* cubic AgBa2ReO6 [Fm-3m]: DFT-PBE formation energy per atom -1.97 eV per atom
* tetragonal SrTb2Mg2 [I4/mmm]: DFT-PBE formation energy per atom -0.03 eV per atom
* tetragonal UOs2B2 [I4/mmm]: DFT-r2SCAN atomic volume 14.0 Å³ per atom
* tetragonal PdPb2 [I4/mcm]: r2SCAN+rVV10 atomic volume 23.1 Å³ per atom [lab value: volume = 22.95 Å³/atom (diffraction)]
* MnMoTeBr3 [Cmc21]: r2SCAN+U+rVV10 atomic volume 30.3 Å³ per atom
* YFe2Co3 [P6/mmm], double counting: fixed, kelvin: 1200: PBEsol+DMFT at 1200 K with a fixed double counting minimum of the magnetic-ion character at the VBM and at the CBM (DMFT, 0 if gapless or if the gap is set by a wide band) 0.0 %
* cubic RbAgPdF6 [F-43m]: r2SCAN+rVV10 crystal density 4.61 g cm⁻³, energy above the lowest-energy combination of other phases 17 meV/atom, E_coh 3.42 eV per atom
* tetragonal K2LiScP2 [P-4m2]: HSEsol formation energy per atom -0.90 eV per atom
* trigonal NaCo2InSe4 [P-3m1]: r2SCAN+rVV10 atomic volume 22.4 Å³ per atom
* trigonal ScMnCo2 [P3m1]: DFT-r2SCAN ferromagnetic stabilization energy at fixed geometry 26.7 meV per magnetic atom, Δ(E_AFM − EFM) per +1% volumetric strain -0.03 meV per magnetic atom, ratio of magnetic moment magnitudes, parallel to antiparallel spin order 1.05, relative volume difference between parallel and antiparallel spin alignments (parallel minus antiparallel) -0.03 %
* monoclinic Li2CuCo2O6 [C2/m]: r2SCAN+U magnetization M 0.00 Bohr magnetons per atom
* orthorhombic Fr5Co2O7 [Cmm2]: r2SCAN+U crystal density 5.70 g cm⁻³, energy above the lowest-energy combination of other phases 122 meV/atom
* trigonal Cs2HgSn [P3121]: DFT-r2SCAN crystal density 4.96 g cm⁻³, energy above the lowest-energy combination of other phases 90 meV/atom, E_coh 1.53 eV per atom
* orthorhombic CsAgCl2 [Cmcm]: DFT-r2SCAN formation energy per atom -1.46 eV per atom
* tetragonal CsLiHgCl4 [I-4]: HSEsol calculated bandgap 4.66 eV
* monoclinic Sr2Y2Fe4O11 [Pm]: DFT-r2SCAN calculated bandgap 1.50 eV
* tetragonal Fe2TeF4 [I4/mmm]: r2SCAN+U crystal density 3.12 g cm⁻³, energy above the lowest-energy combination of other phases 363 meV/atom
* LaMnFeSi2 [I-4m2]: DFT-r2SCAN abs(P(EF)) 40 %
* monoclinic LiCuMnS2 [P2/m]: DFT-PBE magnetization M 0.00 Bohr magnetons per atom
* tetragonal Mg2Te [I-4m2]: r2SCAN+rVV10 crystal density 2.42 g cm⁻³, energy above the lowest-energy combination of other phases 467 meV/atom, E_coh 2.26 eV per atom
* black phosphorus (P): DFT-PBE calculated bandgap 0.13 eV [lab value: band gap = 0.33 eV (black phosphorus (orthorhombic), 4.4 K, scanning tunneling spectroscopy)]
* hexagonal Zr3Ti2Sb3As [P63/mcm]: DFT-r2SCAN calculated bandgap 0.00 eV
* monoclinic AuAsO4 [C2/c]: r2SCANh atomic volume 15.3 Å³ per atom
* trigonal CsMo3O8 [P-3m1]: DFT-r2SCAN formation energy per atom -2.15 eV per atom
* triclinic CuSeO4·H2O [P-1]: r2SCAN+rVV10 formation energy per atom -0.87 eV per atom
* cubic K2LiCuF6 [Fm-3m]: DFT-HSE06 calculated smallest valence-to-conduction band separation at the same k-point 4.03 eV
* rhombohedral manganese(III) oxide [R-3]: r2SCAN+U crystal density 5.11 g cm⁻³, energy above the lowest-energy combination of other phases 29 meV/atom [lab value: Mn2O3 (phase not stated): density = 4.8 g/cm³]
* Tm6C2O5 [R-3m]: DFT-r2SCAN crystal density 10.33 g cm⁻³, energy above the lowest-energy combination of other phases 42 meV/atom
* tetragonal Li2BeZnSb2 [I-42d]: DFT-r2SCAN crystal density 4.93 g cm⁻³, energy above the lowest-energy combination of other phases 4 meV/atom, E_coh 2.65 eV per atom
* monoclinic CsNaLa2O4 [P21]: r2SCAN+rVV10 magnetization M 0.00 Bohr magnetons per atom
* orthorhombic RbSbOF4 [Imma]: DFT-r2SCAN formation energy per atom -2.58 eV per atom
* trigonal PbMnTeO6 [P312]: r2SCAN+U atomic volume 13.6 Å³ per atom